Q: What does DFT-HSE06 give for HoHSe [P6̄m2] (remark: 4f levels left out)?
A: The calculated band gap is 2.24 eV.

Q: What does DFT-r2SCAN give for Sc₂HfRh₅Si₂ [P4/mbm]?
A: The quadrupole coupling size (Hf) is 493 MHz, the highest NQR line (Hf) is 106 MHz, the field gradient Vzz (Si) is -1.72 ×10²¹ V/m² and the field gradient's asymmetry (Si) is 0.08.

Q: What does DFT-r2SCAN give for EuPdZn [Pnma]?
A: The quadrupole coupling size (Pd) is 103 MHz, the highest NQR line (Pd) is 29.1 MHz, the field gradient Vzz (Zn) is 2.53 ×10²¹ V/m², the field gradient's asymmetry (Zn) is 0.37, the quadrupole coupling size (Zn) is 7.47 MHz and the highest NQR line (Zn) is 2.18 MHz.

Q: What does DFT-r2SCAN give for In5Sb [Amm2]?
A: The interband ε2 (0.5 eV) is 149, the interband ε2 (0.75 eV) is 132, the interband ε2 (1 eV) is 89, the interband ε2 (1.25 eV) is 66, the interband ε2 (1.5 eV) is 41 and the interband ε2 (2 eV) is 24.

Experimentally, C16H12NiO12 (P-1) has a volume of 9.52 Å³/atom (298 K, diffraction).
Task: estimate the r2SCAN+rVV10 result for C₁₆H₁₂NiO₁₂ [P1̄].
Answer: volume 8.9 Å³/atom

When SeO2 (P42/mbc) is measured, the refractive index is 1.76 (at 589 nm) and the size of the birefringence is 0.03 (at 589 nm).
Q: What does r2SCAN+rVV10 shifted to the HSE06 gap give for β-selenium(IV) oxide?
A: The refractive index at long wavelengths is 2.01, the electronic permittivity is 4.04, the refractive index at 589 nm is 2.06, the birefringence at long wavelengths is 0.176, the birefringence at 589 nm is 0.196 and the Abbe number is 30.

Q: What does DFT-r2SCAN give for Sc5NiGa2 [Pbam]?
A: The states at the Fermi level is 0.69 per eV per atom.

Task: estimate the DFT-r2SCAN result for Ti₂Cr₃Co [R3̄m].
Answer: field gradient Vzz (Ti) -1.17 ×10²¹ V/m², field gradient's asymmetry (Ti) 0.72, quadrupole coupling size (Ti) 6.97 MHz, highest NQR line (Ti) 1.41 MHz, field gradient Vzz (Cr) -2.04 ×10²¹ V/m² and field gradient's asymmetry (Cr) 0.39

Task: estimate the DFT-r2SCAN result for BaPt₆Ga₁₂ [R3̄m].
Answer: mean Bader charge (Ba) 1.26 e, mean Bader charge (Pt) -1.17 e and mean Bader charge (Ga) 0.48 e

Q: What does r2SCAN+U+rVV10 give for NaFe₂Cl₆ [C2]?
A: The hole mass (along c) is 10 m_e.

Task: estimate the r2SCAN+U result for cerium zirconate pyrochlore.
Answer: bulk over shear modulus 2.10, longitudinal sound speed 6.73 km/s, transverse sound speed 3.64 km/s, mean sound speed 4.06 km/s, Debye temperature 500 K and minimum lattice thermal conductivity 1.3 W/(m K)

Task: estimate the DFT-r2SCAN result for InSn2S4 [Cmmm].
Answer: nearest neighbours (In–S) 2.65 Å and nearest neighbours (Sn–S) 2.74 Å

Task: estimate the r2SCAN+U result for Ag₃NpF₈ [I4/mmm].
Answer: resistivity times mean free path along worst axis 324 ×10⁻¹⁶ Ω m² and spin polarisation of current 100 %

Q: What does r2SCAN with spin–orbit coupling give for La₃BiO₄Br₄ [Pmm2]?
A: The valence spin splitting is 0.00 meV, the valence spin splitting coefficient α is 0.12 eV Å and the conduction spin splitting is 620 meV.

Q: What does r2SCAN+U give for In₆PuO₁₂ [R3̄]?
A: The electrons per atom (filled shells, Pu 5f) is 4.7, the band centre from the valence band top (filled shells, Pu 5f) is -1.92 eV, the electrons per atom (filled shells, O 2p) is 4.8 and the band centre from the valence band top (filled shells, O 2p) is -2.51 eV.

Task: estimate the r2SCAN+U result for NaMoO(P2O7) [P212121].
Answer: bulk over shear modulus 1.40, longitudinal sound speed 4.45 km/s, transverse sound speed 2.69 km/s, mean sound speed 2.98 km/s, Debye temperature 377 K and minimum lattice thermal conductivity 0.99 W/(m K)